DFT results

At the DFT-r2SCAN level, C₄CdN₄Ni [No. 71] shows an E_form of 0.24 eV/atom.
According to G0W0 from r²SCAN, before the exciton, NaORb [No. 129] has a one-shot GW bandgap before subtracting the exciton binding energy of 4.70 eV.
At the DFT-HSE06 level, CaCuSb [No. 194] shows a net magnetic moment μ of 0.00 μB per atom.
According to DFT-PBE, UPt3B2 [P6/mmm] has an E_form of -0.27 eV/atom.
At the HSEsol level, Cu₂Mg₂SSe₂ [No. 160] shows a theoretical Eg of 1.94 eV.
According to DFT-PBE, Ag₂Cs₂Te₄Ti [No. 21] has a net magnetic moment μ of 0.00 μB per atom.
At the DFT-HSE06 level, Cs₃S₄Sb [No. 161] shows a theoretical minimum direct energy gap of 3.43 eV.
According to DFT-PBE, GeSc [No. 221] has an E_form of -0.54 eV/atom.
At the r²SCAN+rVV10 level, CsCuHgSe2 [Cccm] shows an E_form of -0.61 eV/atom.
According to r²SCAN+U, Fe₄Li₇O₁₂ [No. 1] has a theoretical Eg of 0.52 eV.
At the r²SCAN+rVV10 level, Br₆RuS₂ [No. 15] shows a density of 4.07 g/cm³ and a cohesive energy (E_coh) of 2.62 eV/atom.
At the DFT-PBE level, PtSbZr [No. 216] shows an average volume per atom of 22.5 A^3/atom.
According to diffusion Monte Carlo on cohesion (with LDA's fixed nodes), RbIO3 [R3m] has a cohesive energy E_coh from diffusion quantum Monte Carlo of 2.98 eV/atom.
According to DFT-PBE, Cl₂CsI [No. 166] has an average volume per atom of 39.1 A^3/atom. When it is measured, the volume is 35.27 Å³/atom (diffraction).
According to DFT-r2SCAN, Hf₃Sn [No. 221] has a bulk modulus of 118 GPa.
At the DFT-r2SCAN level, Fe3VO6 [Pna21] shows an average volume per atom of 10.5 A^3/atom.
At the DFT-r2SCAN level, BrClCu [No. 8] shows an E_form of -0.59 eV/atom.
At the DFT-PBE level, Gd₂O₂S₃Zn₂ [No. 119] shows a net magnetic moment μ of 0.00 μB per atom.
According to r²SCAN+U, CoMn₂O₆Os [No. 1] has an average volume per atom of 10.8 A^3/atom.
According to DFT-r2SCAN, Cs₂F₆IrK [No. 225] has an average volume per atom of 18.8 A^3/atom.
At the DFT-PBE level, BaBi₂Mg₂ [No. 164] shows a net magnetic moment μ of 0.00 μB per atom.
According to DFT-HSE06, CsCuO [Cmcm] has an E_form of -0.98 eV/atom.
According to DFT-r2SCAN, MnFeCu2P2 [P4222] has an average volume per atom of 13.8 A^3/atom.
At the DFT-HSE06 level, BaBr₃Li [No. 11] shows a theoretical minimum direct energy gap of 5.24 eV.
According to DFT-PBE, LaMg2Ni [Cmcm] has a net magnetic moment μ of 0.00 μB per atom.
At the r²SCAN+U level, BaCeF₆ [No. 67] shows a density of 4.86 g/cm³ and an energy relative to the most stable decomposition products of 9 meV atom⁻¹. Measurements on BaCeF6 (hexagonal) find a density of 5.7 g/cm³ (experimental density).
At the DFT-r2SCAN level, TiFeP [Pnma] shows an E_form of -0.99 eV/atom.
At the DFT-HSE06 level, Y4Bi2Te3 [R-3m] shows a theoretical Eg of 0.35 eV.
According to DFT-HSE06, half-Heusler NbRuSb [F-43m] has a theoretical minimum direct energy gap of 2.32 eV.
At the DFT-HSE06 level, Ba2NbMoO6 [Fm-3m] shows an average volume per atom of 13.7 A^3/atom.
At the r²SCAN+U level, FeO₈RuSr₄ [No. 65] shows an average volume per atom of 13.7 A^3/atom.
According to DFT-r2SCAN, LiTlO2 [I-42d] has an E_form of -1.24 eV/atom.